DFT results

| formula | space group | system | experiment | functional | remark | magnetization M [μB per atom] |
|---|---|---|---|---|---|---|
| Sn2Mn2Lu | I4/mmm | - | - | SCAN+rVV10 | not the ground state | 1.55 |
| Pt2RhNi3 | P3m1 | - | - | HISS | - | 0.99 |
| FeCoSn | P3m1 | - | FeCoSn (P63/mmc): saturation moment per atom 0.8567 μB (polycrystal, 5 K, SQUID magnetometry) | r2SCAN | - | 1.11 |
| Pd7Pt3Fe2 | C2/m | +5.4% shear strain between [010] and [100] | - | LDA | - | 0.73 |